First-principles data

monoclinic LaRuSn intermetallic [C2/m], (001) facet, 5.0 Å thin film by BLYP (remark: doubtful: it includes the strain energy of another functional's geometry) -> surface energy 0.53 J/m2
tetragonal Ti3Ru2Pt intermetallic [P4/mmm] by r2SCAN+SOC -> density of states within about 0.2 eV of the Fermi level 0.841 states/eV per atom
orthorhombic TiW2AgAl5 intermetallic [Fmm2] by WC -> density of states within about 0.2 eV of the Fermi level 0.748 states/eV per atom
tetragonal LaYAgAl intermetallic [P4mm] by SevenNet-0 (machine-learned potential) -> shear modulus (Hill average) 11.49 GPa, Young's modulus (Hill average) 32.03 GPa, elastic constant C11 56.68 GPa, elastic constant C12 42.60 GPa, elastic constant C13 48.78 GPa, elastic constant C33 65.08 GPa
tetragonal KNaWO2F4 [P4/nmm], neutral tungsten on the sodium site, 36 atoms/cell by r2SCAN (remark: doubtful) -> computed widest gap near the Fermi level 0.728 eV
monoclinic Hf5AlSn2 intermetallic [C2/c], neutral aluminum vacancy, supercell size: 32 atoms, reference: pure elements by MS-PBEl (remark: doubtful: it includes the strain energy of another functional's geometry) -> defect formation energy 3.68 eV
ScZr2In3 [Cmmm], (010) surface, 13.3 Å film by PBEsol -> surface energy 1.47 J/m2
monoclinic niobium tungsten selenide (Nb3WSe8) [Cm], nanosheet, number of layers: 2 by r2SCAN -> density of states within about 0.2 eV of the Fermi level 0.501 states/eV per atom
SrO2 [C2/c], (010) surface, 3.8 Å film by HSE06 -> computed band gap 4.03 eV
gallium nitride (GaN) by PBEsol -> bulk modulus 188 GPa; vs lab value: bulk modulus = 194 GPa (hexagonal, Voigt average of measured single-crystal stiffnesses)
tetragonal Co3CuAl4 intermetallic [P4/mmm], neutral cobalt vacancy (site 2 of 2), 32 atoms/cell by LDA -> density of states within about 0.4 eV of the Fermi level 0.435 states/eV per atom
rhombohedral Nb2Zn3Ga intermetallic [R-3m], neutral gallium on the niobium site, 24 atoms/cell by r2SCAN -> mean outward shift of the defect site's first shell of neighbours 0.033 Å, largest shift of a host atom 0.075 Å
tetragonal TaW5Mo4 intermetallic [P4/mmm] by PBEsol (remark: without LO-TO splitting) -> top optical phonon 269 cm-1
V3Te2 [Fmmm] by vdW-DF3-opt2 -> density of states within about 0.4 eV of the Fermi level 0.732 states/eV per atom
tetragonal hafnium tungsten oxide (HfWO4) [I41md], (100) facet, 10.2 Å thin film by HSE06 -> work function 3.83 eV
monoclinic tantalum telluride (TaTe3) [P21/m], neutral tantalum interstitial, 32-atom cell, Ta-rich growth conditions by HSE06+D3(BJ) (remark: doubtful: it includes the strain energy of another functional's geometry) -> defect formation energy 0.71 eV
cubic lutetium gold antimonide (Lu3Au3Sb4) [I-43d], arsenic-on-antimony substitution, 1 in every 16 substituted by GAM -> substitution energy 0.10 eV
cubic Sr2AgBi intermetallic [Fm-3m], (110) facet, 11.2 Å thin film by r2SCAN+D4 -> ionization energy 2.95 eV
monoclinic ZrSn2S4Se2 [C2/m], arsenic-on-selenium substitution, 1 in every 12 substituted by r2SCAN+D3(BJ) -> lattice constant a 13.48 Å, lattice constant b 3.710 Å, lattice constant c 8.915 Å, change in volume per atom -0.386 %
CdI2-type hafnium disulfide, copper-on-hafnium substitution, 1 in every 9 substituted by rVV10 (remark: doubtful) -> substitution energy 6.28 eV
rhombohedral magnesium cadmium zinc sulfide (MgCd2ZnS4) [R3m], (11-20) facet, 10.0 Å thin film by r2SCAN+SOC (remark: doubtful: it includes the strain energy of another functional's geometry) -> surface energy 0.49 J/m2
tetragonal Au4Cu intermetallic [I4/mmm], neutral gold vacancy (next to 8 Au and 4 Cu), 25-atom cell, Au-rich growth conditions by r2SCAN+SOC (remark: doubtful: it includes the strain energy of another functional's geometry) -> defect formation energy 0.91 eV
triclinic indium gallium aluminum antimonide (In2Ga3Al3Sb8) [P1] by r2SCAN0+SOC -> computed widest gap near the Fermi level 1.360 eV, computed gap between filled and empty levels 1.360 eV
WMoS3Se [Pmn21], sheet, 1 layer by r2SCAN+rVV10 (remark: doubtful) -> ionization energy 6.07 eV
orthorhombic cadmium mercury sulfide (Cd3Hg2S5) [Imm2] by PBEsol -> computed smallest direct gap 0.227 eV
D022 titanium trialuminide [I4/mmm], indium-on-titanium substitution, 1 in every 16 substituted by vdW-DF3-opt1 -> density of states within about 0.4 eV of the Fermi level 0.456 states/eV per atom
triclinic W2Mo13 intermetallic [P-1], neutral tungsten vacancy, 30-atom cell, Mo-rich growth conditions by OFR2 (remark: doubtful: it includes the strain energy of another functional's geometry) -> defect formation energy 3.13 eV
1T'-WTe2 [P21/m], sheet, 1 layer by rVV10 -> work function 4.60 eV; vs lab value: WTe2 (Pmn21): work function = 4.9 eV ((001) face, laser ARPES)
rhombohedral Ca3PtZn8 intermetallic [R-3m], neutral calcium vacancy (16-fold site), supercell size: 48 atoms, reference: pure elements by PBEsol (remark: doubtful) -> defect formation energy 1.90 eV
orthorhombic palladium selenide (Pd3Se2) [Cmcm] by HSE06 -> density of states within about 0.2 eV of the Fermi level 0.474 states/eV per atom
orthorhombic indium gallium phosphide (In3GaP4) [I212121] by HSE06 -> computed widest gap near the Fermi level 1.707 eV, computed gap between filled and empty levels 1.707 eV; vs lab value: In0.75Ga0.25P (P63mc): band gap = 1.6 eV (nanostructure, 10 K, photoluminescence assigned to band-to-band emission)
SrBi2O6 [P-31m], S substituting for O, 1 in 18 by HSE06 -> computed widest gap near the Fermi level 2.034 eV, computed gap between filled and empty levels 2.034 eV; vs lab value: undoped SrBi2O6 (PbSb2O6 type, P-31m): band gap = 1.93 eV